Computed values

compound & space group & case & method & remark & result & experiment \\
\hline
InSbS4 & P2/m & sheet, 2 layers & r²SCAN+rVV10 & - & mean distance to the closest neighbouring atom 2.533 angstrom; height difference Δz between the highest and lowest atoms 8.924 angstrom; average layer spacing d_avg 5.943 angstrom & - \\
VPd3 & Pm-3m & point defect Mg_Pd, 1 in 24 & HSE06 & doubtful & net spin magnetic moment per cell 15.37 μ_B & - \\
Sc3NiAl5 & P31m & neutral point defect Ar_i, 27-atom cell, from the pure elements & r2SCAN & - & energy of formation 6.7 eV & - \\
La3IrPt & C2/m & (110) surface, 8.2 Å film & PBEsol & - & mean density of states in a window of roughly ±0.2 eV centred on EF 0.918 states/eV per atom & - \\
CaCo3B2 & P6/mmm & point defect Lu_Ca, 1 in 6 & HSE06 & - & mean density of states in a window of roughly ±0.4 eV centred on EF 0.166 states/eV per atom & - \\
SrCaPtAu (110) & F-43m & 5.1 Å film & r2SCAN & - & computed VBM–CBM gap 0.0 eV & - \\
ordered Li2S0.5Se0.5 & P4/mmm & neutral point defect Se_i, 48-atom cell, from the pure elements & N12 & - & energy of formation 1.8 eV & - \\
Tl5Br4I & C2/m & (100) surface, 13.5 Å film & AM05 & - & electron affinity χ 2.8 eV & - \\
BaSc4Al5 & P4/mmm & - & PBEsol & without LO-TO splitting & highest optical phonon frequency at Γ 280 cm^-1 & - \\
MoAl (001) & Fd-3m & 7.7 Å film & r²SCAN+SOC & - & electron work function 4.1 eV & - \\
CuAsSe & Pnma & neutral point defect V_Se, 24-atom cell, from the pure elements & vdW-DF-C09 & - & energy of formation 2.4 eV & - \\
Ta2Ru3Al (101) & P4/mmm & 8.8 Å film & r2SCAN & - & mean distance to the closest neighbouring atom 2.550 angstrom; film thickness (nucleus to nucleus) 7.683 angstrom; shortest interatomic distance 2.437 angstrom & - \\
FePd3 & I4/mmm & neutral point defect V_Fe, 32-atom cell & PBEsol & - & mean radial displacement of the defect's first coordination shell (positive outward) -0.004 angstrom; maximum change in position of a host atom 0.009 angstrom & - \\
Hf3Zr2TiN6 & P-3m1 & point defect O_N (site 2 of 3), 1 in 24 & SevenNet-l3i5 (machine-learned potential) & - & substitution energy E_sub -1.1 eV & - \\
RuAl2 & I4/mmm & - & LDA & - & computed VBM–CBM gap 0.0 eV & RuAl2 (Fddd): band gap 0.3 eV (polycrystal, 95% dense, Arrhenius fit of resistivity above 500 K) \\
CaPdPtGe2 (100) & I-4m2 & 8.6 Å film & optB88-vdW & doubtful: it includes the strain energy of another functional's geometry & specific surface energy 1.0 J m-2 & - \\
Sr2BiI & - & (11-20) surface slab, about 10 Å thick (on the ordered crystal's own axes) & HSE06 & - & electron affinity χ 2.6 eV & - \\
MgTeO4 & F-43m & - & PBEsol & - & V/N 27 Å³ per atom & - \\
Ag2BiInS4 & Pmn21 & point defect Cl_S (site 2 of 3), 6.25% Cl & r2SCAN & - & average bond length at the dopant site (4 nearest neighbors) 2.862 angstrom; relative change in mean atomic volume 0.060 % & - \\
La2Se3 (001) & P21/m & 8.4 Å film & HSE06 & - & specific surface energy 0.9 J m-2 & - \\
Ta5Rh4Pd (101) & P4/mmm & 11.2 Å film & vdW-DF3-opt2 & doubtful: it includes the strain energy of another functional's geometry & specific surface energy 2.9 J m-2 & - \\
HfTi2Sb (001) & Cmcm & 7.8 Å film & HSE06 & - & electron work function 4.0 eV & - \\
Ti6Ga2P & P-62m & point defect Mn_Ti (12-fold site), 1 in 18 & MACE-MPA-0 (machine-learned potential) & - & substitution energy E_sub 0.4 eV & - \\
Mn3Si4 & I4/mmm & - & r2SCAN & - & V/N 11 Å³ per atom & - \\